Computed values

| Formula | Space group | Case | Functional | Remark | Result | observed |
|---|---|---|---|---|---|---|
| LaNiGeH | P4/nmm | - | r²SCAN | - | mean atomic volume 16.5 Å3/atom | - |
| Ca$_{2}$AlSi$_{3}$H$_{2}$ | P$\bar{4}$m2, no. 115 | - | r²SCAN | - | heat of formation -0.34 eV atom⁻¹ | - |
| BiPtNbO$_{5}$ | Pm, no. 6 | - | r2SCAN+rVV10 | - | heat of formation -1.75 eV atom⁻¹ | - |
| Zr6N | P-31m | - | GGA-PBEsol | - | clean-limit coherence length 22 nm; electron–phonon coupling constant times mean square phonon energy 357 meV²; Fermi-surface variation of the superconducting energy gap Δ 56 %; λ$_{L}$ (clean limit) 99 nm; electron-phonon-coupling-weighted log-average phonon energy 16.3 meV | - |
| La$_{2}$SnS$_{4}$ | I$\bar{4}$2d, no. 122 | - | r2SCAN+rVV10 | - | lowest Γ-point optical vibrational wavenumber -55 cm⁻¹; maximum zone-center phonon frequency with LO-TO splitting 292 cm⁻¹ | - |
| Ho(IO$_{3}$)$_{3}$ | R$\bar{3}$, no. 148 | - | r2SCAN+D4 | 4f moments left out | magnetization M 0.00 μ_B/atom | - |
| LuHCl | R$\bar{3}$m, no. 166 | - | r2SCAN+rVV10 | - | optical transmission window width above the lowest-energy plasmon 1.77 eV; photon-energy span of the hyperbolic band 0.30 eV; C* 5; L* colour parameter 60; a* value -5; CIELAB yellow-blue coordinate b* -2 | - |
| kieserite (MgSO$_{4}$·H$_{2}$O) | - | - | r2SCAN+rVV10 | - | density ρ 2.64 g cm⁻³; energy above the lowest-energy combination of other phases -26 meV per atom; E$_{coh}$ per atom 4.49 eV atom⁻¹ | density 2.57 g/cm³ |
| GaTeCl | P2$_{1}$3, no. 198 | - | r2SCAN+rVV10 | - | heat of formation -0.79 eV atom⁻¹ | - |
| Rb$_{3}$Ta$_{3}$O$_{6}$(BO$_{3}$)$_{2}$ | P$\bar{6}$2m, no. 189 | - | r²SCAN | - | heat of formation -2.85 eV atom⁻¹ | - |
| RbAg$_{3}$S$_{2}$ | P$\bar{3}$m1, no. 164 | - | r²SCAN | - | density ρ 4.52 g cm⁻³; energy above the lowest-energy combination of other phases 3 meV per atom; E$_{coh}$ per atom 3.04 eV atom⁻¹ | - |
| CaMgZr2N4 | R3m | - | r²SCAN | - | density ρ 4.82 g cm⁻³; energy above the lowest-energy combination of other phases 78 meV per atom; E$_{coh}$ per atom 5.90 eV atom⁻¹ | - |
| gamma-CuCl | - | - | r²SCAN | without LO-TO splitting | highest optical phonon frequency at Γ 156 cm⁻¹ | highest zone-centre phonon 173 cm⁻¹ (single crystal, 80 K, Raman) |
| SrNi$_{2}$Ge | P6$_{3}$/mmc, no. 194 | - | r²SCAN | - | planar-surface α$_{s}$ 43 %; plasmonic quality factor −ε$_{1}$/ε$_{2}$ at 633 nm 0.12; optical reflectivity at a wavelength of 633 nm 49 %; visible light transmittance of a film 10 nm thick 39 %; polarization-dependent reflectance difference (633 nm) 9 points; ⟨ε$_{2}$^inter⟩ (λ = 800–2500 nm) 7.4 | - |
| RaBaN$_{2}$H$_{2}$ | I4$_{1}$md, no. 109 | - | r²SCAN | - | heat of formation -0.67 eV atom⁻¹ | - |
| Ca$_{2}$ZnSn$_{3}$ | P6$_{3}$/mmc, no. 194 | - | r²SCAN | - | plasmonic quality factor −ε$_{1}$/ε$_{2}$ at 250 nm 0.40; optical reflectivity at a wavelength of 250 nm 47 %; visible light transmittance of a film 10 nm thick 13 % | - |
| Y$_{6}$B$_{7}$F$_{6}$ | C2/m, no. 12 | - | r2SCAN+rVV10 | - | density ρ 4.76 g cm⁻³; energy above the lowest-energy combination of other phases 39 meV per atom; E$_{coh}$ per atom 6.21 eV atom⁻¹; density of states at the Fermi energy 0.21 per eV per atom | - |
| Ir$_{2}$Te$_{3}$ | Pbcn, no. 60 | - | r²SCAN | - | bulk modulus 132 GPa | - |
| LuPt$_{2}$Al$_{2}$ | I4/mmm, no. 139 | - | r2SCAN, for the best-conducting or the mean polarisation | - | first plasmon energy E$_{p}$ (best-conducting or mean polarisation) 16.79 eV | - |
| Cs$_{2}$BaCeO$_{4}$ | C2/m, no. 12 | temperature: 200 | Boltzmann equation in PET-OMat, on a structure that the potential relaxed and DFT didn't | - | relative weight of the Wigner coherence term in κ$_{lat}$ at 200 K (BTE with an ML interatomic potential) 9 %; fraction of the scattering of heat-carrying phonons arising from four-phonon (4ph) processes at 200 K in a Boltzmann transport calculation with a machine learning interatomic potential (MLIP) 9 %; MFP below which phonons contribute 50% of κ$_{lat}$ at 200 K (ML potential, BTE) 11.9 nm | - |
| YIrC$_{2}$ | Amm2, no. 38 | - | r²SCAN | - | mean atomic volume 13.6 Å3/atom | - |
| chalcopyrite LiInTe$_{2}$ | I$\bar{4}$2d, no. 122 | - | r2SCAN+rVV10 | - | lowest Γ-point optical vibrational wavenumber 43 cm⁻¹; maximum zone-center phonon frequency with LO-TO splitting 334 cm⁻¹ | - |
| BaBe$_{2}$(PO$_{4}$)$_{2}$ | C2/c, no. 15 | - | r²SCAN | - | mean atomic volume 13.1 Å3/atom | - |
| KTaTe$_{3}$ | P6$_{3}$/mmc, no. 194 | - | r2SCAN+rVV10 | - | mean atomic volume 33.2 Å3/atom | KTaTe3 (P21/c): volume 33.06 Å³/atom (293 K, diffraction) |
| moëloite (Pb$_{6}$Sb$_{6}$S$_{17}$) | - | - | r²SCAN | - | density ρ 5.68 g cm⁻³; energy above the lowest-energy combination of other phases 10 meV per atom; E$_{coh}$ per atom 3.28 eV atom⁻¹ | Pb6Sb6S17 (moëloite, orthorhombic, P2221): density 5.86 g/cm³ (calculated from X-ray cell) |
| Y4NiZn3 | Im-3m | - | r²SCAN | - | density ρ 5.84 g cm⁻³; energy above the lowest-energy combination of other phases 28 meV per atom; E$_{coh}$ per atom 3.55 eV atom⁻¹; density of states at the Fermi energy 0.73 per eV per atom | - |
| Ti$_{4}$MoB$_{2}$ | P2/m, no. 10 | - | r²SCAN | - | heat of formation -0.50 eV atom⁻¹ | - |
| Zr$_{4}$NCl$_{6}$ | P$\bar{3}$m1, no. 164 | - | r2SCAN+rVV10 | - | mean atomic volume 19.9 Å3/atom | - |
| SrCaPd$_{2}$H$_{4}$ | P4/mmm, no. 123 | species: H2 | r²SCAN | - | average H$_{2}$ desorption energy for complete release 1.21 eV per molecule; theoretical gravimetric H$_{2}$ release capacity 1.17 % | - |
| NaAlSiTe4 | I-4 | - | HSE | - | computed energy band gap 2.13 eV | - |
| Li5SbO5 | C2/m | - | HSE | - | computed minimum direct energy gap 5.49 eV | - |
| LuTiN2 | R-3m | - | r²SCAN | - | bulk modulus 235 GPa | - |